DFT results

CrFe2Ni (space group No. 123), at 2.5 GPa | DFT-LDA (remark: doubtful) | magnetic moment 0.4 μB/atom
SrTiF6 (space group No. 225) | WC (remark: doubtful) | hole mass (harmonic mean over directions) 6.375 m_e
GeCu2O4 (space group No. 70) | HSE06 hybrid DFT | computed smallest direct gap 3.772 eV | largest spin moment on one atom 0.762 μB [experiment: GeCu2O4 (I41/amd): ordered moment 0.89 μB (for Cu, 2 K, neutron powder diffraction)]
GdGa3O6 (space group No. 146), uniaxial strain ∥ [0001]: -1.2% | DFT (PBEsol) | largest spin moment on one atom 6.831 μB | energy relative to the unstrained cell 0.952 meV/atom | uniaxial stress, positive in tension -2.352 GPa
Mg2Cu3P (space group No. 166) | MACE-MPA-0 (machine-learned potential) | lowest optical phonon at the zone centre (negative if imaginary) 92.37 cm⁻¹
B3 BeSe, (001) in-plane biaxial strain of -1.5% | DFT (PBEsol) (remark: without LO-TO splitting) | highest zone-center phonon 521 cm-1 [experiment: BeSe (F-43m): highest zone-centre phonon 501 cm⁻¹ (film, Raman scattering)]
Ca3Cd2Cu2As4 (space group No. 164) | r2SCAN meta-GGA (remark: without LO-TO splitting) | highest zone-center phonon 241 cm-1
HgZn5S6 (space group No. 156) | WC | volume 20 Å³/atom
La2OTe2 (space group No. 72) | HSE06 hybrid DFT | computed smallest direct gap 1.262 eV
Mg2Hg2Se3S (space group Pm) | PET-OMAD-S (machine-learned potential) | shear modulus (Hill average) 13.31 GPa | Young's modulus (Hill average) 36.61 GPa | highest zone-centre vibration of the computed cell 328.5 cm⁻¹ | energy of mixing from MgHgSe2 and MgHgS2 in the Pmn21 structure 15.31 meV/atom | Poisson's ratio (Hill average) 0.375 | longitudinal speed of sound in a polycrystal 3.442 km/s
EuSb2O4I (space group No. 123) | HSE06 hybrid DFT | largest spin moment on one atom 5.988 μB
In4GaBP6 (space group No. 21) | PET-OMat-S (machine-learned potential) | lowest optical phonon at the zone centre (negative if imaginary) 61.91 cm⁻¹ | mean lattice thermal conductivity at 300 K 15.51 W/(m K) | mean lattice thermal conductivity at 300 K with a single isotope of each element 15.60 W/(m K)
ZrPt2SSe5 (space group No. 156) | r²SCAN+D3(BJ) | volume 22 Å³/atom
cubic Na3Sb, uniaxial strain ∥ [001]: -0.5% | DFT (PBEsol) | lowest optical phonon at the zone centre (negative if imaginary) 86.32 cm⁻¹
Ca2Ag5AuGa4 (space group Immm) | r2SCAN meta-GGA | mean distance from Au to its 8 nearest neighbours 2.809 Å
Cd2ZnSe2Te (space group No. 119) | r²SCAN+SOC | hole mass (harmonic mean over directions) 0.195 m_e
HfTi2B6 (space group P6/mmm) | r2SCAN meta-GGA | density of states within about 0.2 eV of the Fermi level 0.131 states/eV per atom
CsCl-type PdAl, +2.25% [110]/[001] shear strain | MACE-MPA-0 (machine-learned potential) | lowest optical phonon at the zone centre (negative if imaginary) 195.8 cm⁻¹
AlScGa (space group No. 194) | N12 | formation energy -0.4 eV/atom
IrRh4Al5 (space group No. 83) | MACE-MPA-0 (machine-learned potential) | volume 14 Å³/atom
tetragonal YC2 (space group I4/mmm) | SOGGA (remark: without LO-TO splitting) | highest zone-center phonon 1636 cm-1
Sr3Zn4 (space group No. 71) | DFT (PBEsol) | density of states within about 0.2 eV of the Fermi level 0.837 states/eV per atom | shear modulus (Hill average) 12.07 GPa | Young's modulus (Hill average) 31.94 GPa | Poisson's ratio (Hill average) 0.323 | longitudinal speed of sound in a polycrystal 3.193 km/s | transverse speed of sound in a polycrystal 1.634 km/s
InAl2N3 (space group No. 164), at 3 GPa | r2SCAN meta-GGA | lattice constant a 2.989 Å | lattice constant c 7.425 Å | density 6.094 g/cm³ | mean distance to the nearest neighbour 2.087 Å | shortest distance from In to its first shell of neighbours 2.259 Å | longest distance from In to its first shell of neighbours 2.259 Å
MoAl4 (space group I4/m) | MACE-MPA-0 (machine-learned potential) | volume 15 Å³/atom